| Compound | Symmetry | System | Theory | Result | experimental value |
|---|---|---|---|---|---|
| MgS | P6₃mc | ε_biax = -1% in the (0001) plane | DFT-PBEsol | calculated E_g^dir 3.357 eV | - |
| NbGa₃ | I4/mmm | - | DFT-PBEsol | mean density of states in a window of roughly ±0.2 eV centred on E_F 0.157 states/eV per atom; ⟨v_F⟩ 3.515 10⁵ m/s | - |
| cubic double perovskite Ba₂CaOsO₆ | - | ε_biax = +1.5% in the (111) plane | DFT-PBEsol | cell volume per atom 14.8 Å^3/atom | unstrained Ba2CaOsO6 (Fm-3m): volume 14.60 Å³/atom (diffraction) |
| ZrO₂ | P4₂/nmc | +2.4% [110] uniaxial strain | GW (G₀W₀@PBE) | calculated bandgap 5.28 eV | unstrained ZrO2 (tetragonal, P42/nmc): band gap 5.8 eV |
| GaSbO4 | P3121 | - | MACE-MPA-0 (machine-learned potential) | compression modulus 25 GPa | - |
| GaB₃N₂P₂ | P3m1 | - | DFT (LDA) | heat of formation 0.04 eV per atom | - |
| MgAgCu | Imma | +2% [010] uniaxial strain | DFT-PBEsol | maximum first-shell Ag–neighbour separation r_max 3.068 Å; mean transverse strain ε_trans -0.723 % | - |
| GaAlN2 | P3m1 | +0.8% biaxial strain in the (0001) plane | GLLB-SC | conduction-band effective mass 0.27 m_0 | - |
| Sr₂CuO₄ | I4/mmm | -3% [001] uniaxial strain | vdW-DF | E_strained − E_unstrained 6.622 meV per atom; σ (uniaxial, tension positive) -5.168 GPa | - |
| MgO | F-43m | - | DFT-PBE | E − E_rocksalt 105.2 meV per atom | - |
| In₂SSeTe | R3m | lattice parameters set to Sb₂SSeTe values | PBE+D3 | mean density of states in a window of roughly ±0.2 eV centred on E_F 0.244 states/eV per atom | - |
| CrNiAs2Se6 | C2 | - | DFT (LDA) | mean density of states in a window of roughly ±0.2 eV centred on E_F 0.282 states/eV per atom; degree of spin polarisation around E_F -13.56 %; largest on-site spin moment 2.177 Bohr magnetons | - |
| WCrSe₄ | P6̄m2 | +4.5% shear, axes [11̄00] and [0001] | GW (G₀W₀@PBE) | calculated bandgap 0.93 eV | - |
| Si5GeN8 | Pm | - | DFT (r2SCAN) | orientationally averaged effective hole mass (harmonic average) 1.075 m_0 | - |
| Ti₂WNiSi₄ | Pm | ε_biax = -3% in the (100) plane | MACE-MPA-0 (machine-learned potential) | E_strained − E_unstrained 17.22 meV per atom; average in-plane stress (tensile positive) -6.758 GPa | - |
| ordered In₀.₅Al₀.₅P₀.₅As₀.₅ | R3m | ε_biax = -1% in the (0001) plane | DFT (LDA) | lowest optical-branch frequency at the BZ center (negative for an imaginary mode) 67.22 cm⁻¹ | - |